{"compound": "intermetallic IrAu5", "space_group": "P-1, #2", "method": "HSE", "remark": "doubtful", "maximum local spin moment [μ_B]": 0.947}
{"compound": "Mo3VSe8 (molybdenum vanadium selenide)", "space_group": "P-6m2, #187", "method": "r²SCAN", "maximum local spin moment [μ_B]": 1.095}
{"compound": "TiHf2NbO8 (titanium hafnium niobium oxide)", "space_group": "Cmmm, #65", "system": "neutral Vac_O defect (next to 2 Hf and 1 Nb), 24-atom host supercell", "method": "AM05", "remark": "doubtful: the cell's symmetry or starting geometry may have kept it from a lower structure", "maximum local spin moment [μ_B]": 0.639}
{"compound": "NaMgCuF6 (sodium magnesium copper fluoride)", "space_group": "P312, #149", "system": "(11-20) facet, 7.7 Å thin film", "method": "HISS", "remark": "doubtful: the run may have ended in a false, metastable or unconverged electronic or spin state", "maximum local spin moment [μ_B]": 1.349}
{"compound": "Na2ScCrO4 (sodium scandium chromium oxide)", "space_group": "P2/m, #10", "method": "r²SCAN+rVV10", "maximum local spin moment [μ_B]": 2.596}
{"compound": "intermetallic MnFe3 (0001) surface", "space_group": "P63/mmc, #194", "system": "9.7 Å thin film", "method": "HSE", "maximum local spin moment [μ_B]": 4.256}
{"compound": "chalcopyrite cadmium germanium arsenide", "system": "Mg_Ge defect, 10% Mg doping", "method": "PBEsol+D3(BJ)", "maximum local spin moment [μ_B]": 0.000}
{"compound": "KCrS2O8", "space_group": "P-3", "method": "GGA-PBEsol", "maximum local spin moment [μ_B]": 2.498}
{"compound": "BaCu3O4 (barium copper oxide)", "space_group": "Cmmm, #65", "method": "SOGGA", "remark": "doubtful: the moment doesn't fit the electron count, so bands are partly filled on this k-mesh", "maximum local spin moment [μ_B]": 0.231}
{"compound": "intermetallic Zr2FeIn (110) surface", "space_group": "P4/mmm, #123", "system": "6.7 Å thin film", "method": "GGA-PBEsol", "remark": "doubtful", "maximum local spin moment [μ_B]": 0.445}
{"compound": "chromium(II) bromide (CrBr2)", "space_group": "P42/mnm, #136", "system": "(001) facet, 9.4 Å thin film", "method": "TM", "maximum local spin moment [μ_B]": 3.820}
{"compound": "MnBiSe2Br", "system": "(001)-oriented film, ~13 Å thick, outermost Bi replaced by Sb", "method": "GGA-PBEsol", "maximum local spin moment [μ_B]": 4.300}
{"compound": "ZnIn2VO6 (zinc indium vanadium oxide)", "space_group": "P1, #1", "method": "AK13", "maximum local spin moment [μ_B]": 1.074}
{"compound": "Ba2LaTaO6", "space_group": "R-3", "system": "Re substituting for Ta, 1 in 4", "method": "r²SCAN", "remark": "doubtful", "maximum local spin moment [μ_B]": 1.079}
{"compound": "copper sulfate (CuSO4)", "space_group": "P21/m, #11", "method": "r²SCAN+D4", "remark": "not the ground state", "maximum local spin moment [μ_B]": 0.671, "experiment": "CuSO4 (CuSO4 type, Pnma): ordered moment = 0.8 μB (for Cu, neutron diffraction)"}
{"compound": "La2ZnRhO6 (lanthanum zinc rhodium oxide)", "space_group": "P21/c, #14", "method": "r²SCAN", "maximum local spin moment [μ_B]": 0.565}
{"compound": "melilite-type Ba2CuGe2O7", "method": "r²SCAN+rVV10", "maximum local spin moment [μ_B]": 0.695}
{"compound": "BaMoF6 (barium molybdenum fluoride)", "space_group": "R-3m, #166", "system": "(11-20) facet, 7.5 Å thin film", "method": "r²SCAN", "maximum local spin moment [μ_B]": 1.224}
{"compound": "Cs2AgNbSe4 (cesium silver niobium selenide)", "space_group": "Fddd, #70", "system": "Ti_Nb defect, substitution level 1/4", "method": "LDA", "maximum local spin moment [μ_B]": 0.144}
{"compound": "PbMn2Cl6 (lead manganese chloride)", "space_group": "P-31m, #162", "system": "(11-20) facet, 12.9 Å thin film", "method": "r²SCAN", "remark": "doubtful: the result may have an error that comes from the set-up or the analysis", "maximum local spin moment [μ_B]": 4.548}
{"compound": "RbNa2NiO2 (rubidium sodium nickel oxide)", "space_group": "I4/mmm, #139", "system": "(100) facet, 4.6 Å thin film", "method": "HSE", "maximum local spin moment [μ_B]": 0.951}
{"compound": "Lu2AlNbO7 (lutetium aluminum niobium oxide)", "space_group": "Cm, #8", "system": "neutral Vac_Lu defect, 33-atom host supercell", "method": "r²SCAN", "maximum local spin moment [μ_B]": 0.715}
{"compound": "NaLi2CrO4 (sodium lithium chromium oxide)", "space_group": "I-42m, #121", "method": "HISS", "maximum local spin moment [μ_B]": 0.875}
{"compound": "copper(I) tetrabromoaluminate (CuAlBr4)", "space_group": "P-42c, #112", "system": "Sn_Al defect, substitution level 1/4", "method": "LAK", "maximum local spin moment [μ_B]": 0.177}
{"compound": "BaAlSnH (barium aluminum tin hydride)", "space_group": "P3m1, #156", "system": "neutral Vac_Ba defect, 36-atom host supercell", "method": "mBJ", "maximum local spin moment [μ_B]": 0.000}
{"compound": "MgV2O4 (magnesium vanadium oxide)", "space_group": "I41/amd, #141", "method": "r²SCAN+rVV10", "maximum local spin moment [μ_B]": 1.557, "experiment": "ordered moment = 0.7 μB (for V, neutron diffraction)"}
{"compound": "Ba3IrO7", "space_group": "P4/mbm", "system": "(100) surface, 3.9 Å film", "method": "r²SCAN", "remark": "doubtful", "maximum local spin moment [μ_B]": 0.435}
{"compound": "Sn2NiF6", "space_group": "P-3", "system": "(10-10) surface, 20.3 Å film", "method": "HSE03", "maximum local spin moment [μ_B]": 1.800}
{"compound": "MgScCrS4 (magnesium scandium chromium sulfide)", "space_group": "Imma, #74", "method": "TM", "maximum local spin moment [μ_B]": 2.906}
{"compound": "Li2MnSnSe4 (lithium manganese tin selenide)", "space_group": "I-4, #82", "method": "BEEF-vdW", "maximum local spin moment [μ_B]": 4.246}
{"compound": "BaPb2C2O6F2", "space_group": "R-3m", "system": "In substituting for Pb, 1 in 8", "method": "rVV10", "remark": "doubtful: the result may have an error that comes from the set-up or the analysis", "maximum local spin moment [μ_B]": 0.191}
{"compound": "Ca2RuAgO6 (calcium ruthenium silver oxide)", "space_group": "R3, #146", "method": "LDA", "maximum local spin moment [μ_B]": 0.770}